DFT results

Compound; Space group; Case; Theory; Result; experiment
monoclinic Fr₅Br₂I₃(1 1 0) surface; C2/m, No. 12; film thickness 20.3 Å; PBEsol; computed lowest direct band-gap energy E_dir 3.260 eV; -
monoclinic Au₃F₈; P2₁/c, No. 14; -; r2SCAN+D3(BJ); "b-axis lattice constant 10.70 Å; β (conventional cell) 132.0 degrees"; b = 10.708 Å (single crystal, single-crystal diffraction, on the paper's own axes)